Computed values

CSi4 (Imm2) by DFT (PBEsol) → volume per atom 15.5 Å³ per atom
CaAg₂GeS₄ (I4̄2m), uniaxial strain ε = -1.5% along [001] by MN12-SX → theoretical minimum direct band gap 1.509 eV
Rb2AsSnH (P21/m) by DFT (r2SCAN) → volume per atom 31.8 Å³ per atom
IrSb (P63/mmc) by PET-MAD-S 1.6 (machine-learned potential) → ΔEf -0.23 eV atom⁻¹
Sr3Cu2Fe2O5S2 (I4/mmm), +2% biaxial strain in the (001) plane, other dimensions held by DFT (PBEsol) → N(E) within ~0.4 eV of EF 0.342 states/eV per atom, near-EF spin polarization -23.35 %, largest atomic spin magnetic moment 3.186 μB, strain energy per atom 8.414 meV atom⁻¹, avg. in-plane stress (+ = tension) 4.989 GPa
orthoenstatite-type magnesium metagermanate, -2.25% equibiaxial strain in (001) by CAM-B3LYP → lowest optical phonon frequency at Γ (imaginary shown as negative) 61.98 cm-1
Nb₂WCo₄Ag (Pmmm), fixed Nb₂WCo₄Ni cell by DFT (PBEsol) → N(E) within ~0.2 eV of EF 0.847 states/eV per atom
Mg₂CdGeS₄ (Cm) by rev-vdW-DF2 → volume per atom 19.0 Å³ per atom
HfPdSi (Pnma), +3% biaxial strain parallel to (001), zero out-of-plane strain by DFT (r2SCAN) → average distance from each atom to its closest neighbor 2.604 Å, shortest center-to-vertex distance in the Pd coordination polyhedron 2.513 Å, largest Pd–ligand distance in the first coordination shell 3.169 Å
RuCo₂Ni₂Si₁₀ (R3m), -3.6% equibiaxial strain in (0001) by MACE-MPA-0 (machine-learned potential) → volume per atom 13.2 Å³ per atom
Sr₃ZrTi₂O₉ (P3̄m1) by DFT (PBEsol) → volume per atom 12.6 Å³ per atom
Lu2Pt3Pd3 (Pmmm) by WC (remark: doubtful: it includes the strain energy of another functional's geometry) → ΔEf -0.96 eV atom⁻¹
rock-salt cobalt(II) oxide (Fm3̄m), +1.6% biaxial strain parallel to (110), zero out-of-plane strain by DFT (PBEsol) (remark: not the ground state) → Fermi velocity averaged over the Fermi surface 1.198 10⁵ m/s, largest atomic spin magnetic moment 2.482 μB, avg. in-plane stress (+ = tension) 4.701 GPa [lab value: unstrained CoO (rock salt, Fm-3m): ordered moment 3.8 μB (for Co)]
CdMgTiSe₄ (I4̄) by MACE-MPA-0 (machine-learned potential) → Voigt–Reuss–Hill shear modulus 12.28 GPa, Young's modulus (Voigt–Reuss–Hill average) 30.63 GPa, c11 35.61 GPa, c12 14.15 GPa, c13 12.75 GPa, c33 31.24 GPa
In₆P₃AsSb₂ (P3m1) by DFT (r2SCAN) → ΔEf -0.28 eV atom⁻¹
copper gallium diselenide (Ibam) by r2SCAN+D3(BJ) → volume per atom 21.6 Å³ per atom [lab value: CuGaSe2 (I-42d): volume 21.76 Å³/atom (293 K, diffraction)]
CaGaAlSe2TeS (P1) by hybrid DFT (HSE06) → theoretical minimum direct band gap 2.977 eV
Cs₃O₄F (I4/mmm) by SevenNet-0 (machine-learned potential) → K0 19 GPa
Y₂Co₅P₂ (P4/mmm) by DFT (PBEsol) → a-axis lattice constant 3.836 Å, length of lattice vector c 8.276 Å, theoretical density 7.288 g/cm^3, average distance from each atom to its closest neighbor 2.351 Å, shortest center-to-vertex distance in the P coordination polyhedron 2.134 Å, largest P–ligand distance in the first coordination shell 2.134 Å
Sc2TaVO8 (Amm2) by hybrid DFT (HSE06) → theoretical band gap 4.84 eV
nickel carbide (P6₃22), +2.25% equibiaxial strain in (101̄0) by DFT (r2SCAN) → volume per atom 9.8 Å³ per atom
Hf₃Fe₄Sn (R3̄m) by rVV10 → lowest optical phonon frequency at Γ (imaginary shown as negative) 117.5 cm-1
Na₃ClBr₂ (P3̄m1) by DFT (PBEsol) → Debye temperature from elastic constants 238.3 K
Ag₂CoI₄ (P4̄2m), parallel spin configuration by DFT (PBEsol) → magnetic moment 0.43 μ_B/atom
TiTe3 (P4/mmm), -1% biaxial strain in the (110) plane by DFT (r2SCAN) → N(E) within ~0.2 eV of EF 0.485 states/eV per atom, Fermi velocity averaged over the Fermi surface 7.782 10⁵ m/s, near-EF spin polarization 46.76 %, largest atomic spin magnetic moment 1.644 μB, strain energy per atom 2.938 meV atom⁻¹, avg. in-plane stress (+ = tension) -1.513 GPa
FeCo₂PtNi₄ (Pmmm) by PET-OMat-S (machine-learned potential) → lowest optical phonon frequency at Γ (imaginary shown as negative) 119.7 cm-1
Nb₄W₂Mo₃ (P3̄m1) by hybrid DFT (HSE06) (remark: doubtful) → N(E) within ~0.2 eV of EF 0.417 states/eV per atom
CdSnZn₂O₄ (P2/m) by PBEsol+D3(BJ) (remark: doubtful: it includes the strain energy of another functional's geometry) → ΔEf -1.16 eV atom⁻¹
Nb₄GaO₈ (F4̄3m) by DFT (PBEsol) → ΔEf -2.27 eV atom⁻¹
TiRuRhAl (F4̄3m), -2.4% equibiaxial strain in (110) by hybrid DFT (HSE06) → volume per atom 13.2 Å³ per atom
ordered Ga₀.₅Al₀.₅N (P3̄m1) by DFT (LDA) (remark: doubtful: it includes the strain energy of another functional's geometry) → ΔEf -1.25 eV atom⁻¹
ordered Sr₀.₂₅Ca₀.₇₅Cu (P3m1) by optB88-vdW (remark: doubtful: it includes the strain energy of another functional's geometry) → ΔEf -0.18 eV atom⁻¹